Calculated properties

rock-salt TiC, at 6 GPa by r²SCAN => V/N 10 Å3/atom [measured: TiC (Fm-3m) at ambient pressure: volume 10.13 Å³/atom (diffraction)]
orthorhombic ordered Si0.125Ge0.875 [Pmm2, #25], +2% biaxial strain in the (100) plane by GGA-PBE => V/N 24 Å3/atom
trigonal ZnTiBi2 [P3m1, #156], +1.2% biaxial strain in the (0001) plane by GGA-PBE => V/N 31 Å3/atom
Na2TeCl3Br3 [R3m] by GGA-PBEsol (remark: doubtful) => V/N 31 Å3/atom
monoclinic TiMoTe4 [P21/m, #11], -1.5% biaxial strain in the (001) plane by PBE+D3(BJ) => V/N 25 Å3/atom
rhombohedral AuZn [R-3m, #166] by PBE+D3 => V/N 16 Å3/atom [measured: AuZn (Pm-3m): volume 15.48 Å³/atom (diffraction)]
rhombohedral Ni3Fe [R-3m, #166], -0.5% biaxial strain in the (11-20) plane by GGA-PBEsol => V/N 10 Å3/atom [measured: unstrained Ni3Fe (Pm-3m): volume 11.14 Å³/atom (diffraction)]
monoclinic La4AgGaO8 [C2/m, #12] by SevenNet-0+D3(BJ) (machine-learned potential) => V/N 15 Å3/atom
tetragonal BaPbZr2O6 [P4/mmm, #123], -1.6% uniaxial strain along [001] by PET-OMAD-S (machine-learned potential) => V/N 14 Å3/atom
Ge5Si11 [Pm] by r²SCAN => V/N 21 Å3/atom
trigonal ordered In0.5Ga0.5N [P3m1, #156] by r²SCAN => V/N 14 Å3/atom
InNaO [P4/mmm], +1.2% biaxial strain in the (001) plane by PET-OMAD-S (machine-learned potential) => V/N 17 Å3/atom
Cs6Ni2O5 [C2/m] by PBE+U => V/N 26 Å3/atom
monoclinic Ir2Pd2GeSi3 [Pm, #6] by PET-OMat-S (machine-learned potential) => V/N 15 Å3/atom
monoclinic W3MoS2Te6 [Pm, #6] by PBE+D3(BJ) => V/N 23 Å3/atom
monoclinic SnSiGe [Cm, #8], +0.8% biaxial strain in the (100) plane by SevenNet-l3i5 (machine-learned potential) => V/N 26 Å3/atom
tetragonal TiO2 [P42/nmc, #137], at 6 GPa by GFN1-xTB (tight binding) => V/N 9 Å3/atom [measured: TiO2 (P42/mnm) at ambient pressure: volume 10.38 Å³/atom (diffraction)]
cubic perovskite CsMgF3, +1.6% biaxial strain in the (001) plane by PET-MAD-S 1.6 (machine-learned potential) => V/N 15 Å3/atom
beta-Sb2O3, -0.5% biaxial strain in the (010) plane by GGA-PBEsol => V/N 16 Å3/atom [measured: unstrained Sb2O3 (Pccn): volume 16.50 Å³/atom (diffraction)]
cubic CsCd13 [Fm-3c, #226] by PET-OMat-S (machine-learned potential) => V/N 25 Å3/atom
10H-ZnS [P63mc], -1.5% uniaxial strain along [11-20] by PET-MAD-S 1.6+D3(BJ) (machine-learned potential) => V/N 19 Å3/atom [measured: unstrained ZnS (10-layer polytype, P63mc): volume 19.76 Å³/atom (diffraction)]
BCT-ZnO by GGA-PBE => V/N 13 Å3/atom [measured: ZnO (P63mc): volume 11.90 Å³/atom (298 K, diffraction)]
tetragonal Pb3Zr2S7 [I4/mmm, #139] by DFT-LDA => V/N 24 Å3/atom
trigonal Cd3SSeTe [P3m1, #156] by Stillinger-Weber (force field) => V/N 29 Å3/atom
NiAs2 [C2/c] by DFT-LDA => V/N 17 Å3/atom [measured: NiAs2 (Pnnm): volume 16.29 Å³/atom (diffraction)]
orthorhombic ZrSiO4 [P21212, #18] by rigid-ion Morse (force field) => V/N 11 Å3/atom [measured: ZrSiO4 (I41/amd): volume 10.99 Å³/atom (diffraction)]
monoclinic Ti3VO8 [C2/m, #12], -1.5% uniaxial strain along [010] by SevenNet-0 (machine-learned potential) => V/N 11 Å3/atom
AlB6As7 [Fmm2] by PBE+D3(BJ) => V/N 19 Å3/atom
tetragonal YSc2InN4 [I-4m2, #119] by GGA-PBEsol => V/N 12 Å3/atom
rhombohedral ordered OsGe0.25Si0.75 [R3, #146], +1.5% biaxial strain in the (11-20) plane by GGA-PBEsol => V/N 14 Å3/atom
Sr6CN2Te [P4/mmm], at 6 GPa by MACE-MPA-0 (machine-learned potential) => V/N 23 Å3/atom
hexagonal Ni2In [P63/mmc, #194] by DFT-LDA => V/N 13 Å3/atom [measured: volume 13.56 Å³/atom (diffraction)]